Calculations on wurtzite aluminum antimonide (P6₃mc) ((101̄0)-plane biaxial strain: -2%) with PET-OMat-S (machine-learned potential) yield a cell volume per atom of 29 Å^3/atom. As measured, unstrained AlSb (F-43m) has a volume of 28.86 Å³/atom (diffraction). With GGA-PBEsol, we obtain for ordered Ge₀.₅Si₀.₅O₂ (Cmmm) ((001)-plane biaxial strain: +2%) a cell volume per atom of 9 Å^3/atom. With MACE-MPA-0 (machine-learned potential), we obtain for LiSbHf₂O₆ (I4̄2m) a cell volume per atom of 13 Å^3/atom. With MACE-MPA-0 (machine-learned potential), we obtain for EuGe2-type barium disilicide a cell volume per atom of 26 Å^3/atom. In the lab, BaSi2 (P-3m1) shows a volume of 25.20 Å³/atom (diffraction). Calculations on PtCoNi2Si4 (Pm) (+1.6% uniaxial strain along [010]) with GGA-PBEsol yield a cell volume per atom of 13 Å^3/atom. Calculations on Ti2WGe6 (C222) with r²SCAN yield a cell volume per atom of 15 Å^3/atom. Calculations on MgZn2-type ScFe₂ ((101̄0)-plane biaxial strain: -3%) with PET-OMat-S (machine-learned potential) yield a cell volume per atom of 13 Å^3/atom. Measurements on unstrained ScFe2 (Fd-3m) find a volume of 14.53 Å³/atom (diffraction). Calculations on Sn3SiGe4 (P3m1) (-2.4% biaxial strain in the (11-20) plane) with optB88-vdW yield a cell volume per atom of 27 Å^3/atom. Calculations on LuRu2Si2 (I4/mmm) with GGA-PBEsol yield a cell volume per atom of 16 Å^3/atom. Experimentally, it has a volume of 16.11 Å³/atom (diffraction). Calculations on WZrS₄ (I4̄) with MACE-MPA-0 (machine-learned potential) yield a cell volume per atom of 27 Å^3/atom. With GGA-PBE, we obtain for cubic calcium fluoride ((001)-plane biaxial strain: +2%) a cell volume per atom of 14 Å^3/atom. When unstrained CaF2 (Fm-3m) is measured, the volume is 13.58 Å³/atom (diffraction). With GGA-PBE, we obtain for ZrPtGe (F4̄3m) a cell volume per atom of 20 Å^3/atom. In the lab, ZrPtGe (Pnma) shows a volume of 16.91 Å³/atom (295 K, diffraction). With GGA-PBEsol, we obtain for Co (cobalt) (Fm3̄m) a cell volume per atom of 10 Å^3/atom. Measurements on it find a volume of 11.13 Å³/atom (diffraction). With PBE+U, we obtain for Cr₅MnO₁₂ (C2) a cell volume per atom of 14 Å^3/atom. Calculations on IrNiCuAl3 (Cmcm) with GGA-PBEsol yield a cell volume per atom of 13 Å^3/atom. Calculations on Sn (tin) (Pm3̄m) with GGA-PBE yield a cell volume per atom of 29 Å^3/atom. When Sn (I41/amd) is measured, the volume is 27.05 Å³/atom (diffraction).